crystal  space group  system  functional  calculated bandgap [eV]  measured
tetragonal Ba3ZrSn2O9  P4/mmm, no. 123  keeping the Ba3ZrTi2O9 lattice  DFT-HSE06  4.2  -
PbHCl  P63/mmc  -  HSE03  0.0  -
rhombohedral ordered Sn0.75Si0.25O2  R-3, no. 148  +1.5% biaxial strain parallel to (10-10)  DFT-PBE  0.7  -
rhombohedral ordered CdS0.5Se0.5  R3m, no. 160  R3m site ordering, fraction of unlike pairs = 25%  DFT-PBEsol  0.4  -
monoclinic ordered KTa0.5Nb0.5O3  Pm, no. 6  -3% biaxial strain parallel to (001)  DFT-PBE  1.6  unstrained KTa0.5Nb0.5O3 (alloy): band gap 3.6 eV
orthorhombic ordered GeS0.5Se0.5  Pmn21, no. 31  -1.5% strain along [100], no Poisson relaxation  GW (G₀W₀@PBE)  0.9  unstrained GeS0.5Se0.5 (alloy, Pnma): band gap 1.28 eV (optical absorption)
1T-chromium ditelluride  -  keeping the RhTe2 lattice  rVV10  0.0  -
Ru2PtNiGe4  Pm  +1.6% biaxial strain in the (001) plane, other dimensions held  DFT-PBE  0.0  -
trigonal AlBAs2  P-3m1, no. 164  -  DFT-r2SCAN  0.0  -
hexagonal WS2 (tungsten(IV) sulfide)  P63/mmc, no. 194  -2% biaxial strain parallel to (0001)  PBE+D3(BJ)  0.9  unstrained WS2 (2H, P63/mmc): band gap 1.35 eV (single crystal, 300 K, indirect, optical absorption)
rhombohedral Li2TaAsO6  R3, no. 146  keeping the Li2TaNbO6 lattice  revTPSS  2.4  -
trigonal Ca2PbBr6  P-3m1, no. 164  -  DFT-PBEsol  3.0  -
tetragonal In2GaP3  I-4m2, no. 119  -3% biaxial strain parallel to (001)  DFT-PBE  0.6  -
Be4TeO7  F-43m  at 3 GPa  PBE0@PBE  4.1  -
VReS4  -  2D sheet  PW91  1.1  -
monoclinic InAlO3  Cm, no. 8  -  GW (G₀W₀@PBE)  3.6  -